[DFT (r2SCAN)] InAs [Pa-3]: atomic volume = 26.1 Å^3/atom [observed: InAs (F-43m): volume 27.79 Å³/atom (diffraction)]
[DFT (PBE)] WSiC₂ [P6₃mc, No. 186], Nb_W center, 1 out of 8: density of states within about 0.4 eV of the Fermi energy = 0.393 states/eV per atom
[DFT-LDA] PdNiGe2 [Pmn21]: density of states within about 0.2 eV of the Fermi energy = 0.308 states/eV per atom
[SevenNet-0+D3(BJ) (machine-learned potential)] NaMo₃S₃ [P6₃/m, No. 176], (0001) surface, thickness t = 4.4 Å: γ_surf = 1.08 J m⁻²
[DFT (PBE)] Ti₂NbCN₂ [P3m1, No. 156], neutral V_Ti center (next to 6 N), 24-atom supercell, referenced to the pure elements: formation energy = 3.44 eV
[DFT (PBE)] pyrite-type palladium diselenide, neutral V_Pd center, Pd-rich case, periodic cell with 24 atoms: formation energy = 0.73 eV
[HSE06@PBE] CdSe (cadmium selenide), (110)-oriented film, t ≈ 9 Å, outermost Se atoms replaced with S: calculated smallest valence-to-conduction band gap at the same k-point = 2.194 eV
[DFT (PBE)] HfC (hafnium monocarbide) [P6₃/mmc, No. 194], neutral V_Hf center, cell size N_atoms = 32: mean outward displacement of first-shell atoms from the defect site = 0.145 Å, largest atomic shift in the host crystal = 0.149 Å
[hybrid DFT (HSE06)] zinc-blende cuprous bromide, (110) surface, thickness t = 10.1 Å: calculated smallest valence-to-conduction band gap at the same k-point = 2.521 eV [observed: bulk CuBr (F-43m): band gap 3.08 eV]
[DFT (PBE)] Mg₃Zn₃SSe₅ [Cm, No. 8], (010) surface, thickness t = 18.5 Å: ionization potential = 5.97 eV
[DFT (r2SCAN)] In4GaSb3As2 [Cm]: E_f = -0.27 eV/atom
[MS2] germanane (germanium monohydride) [P3̄m1, No. 164], nanosheet, 1L: electron affinity = 3.32 eV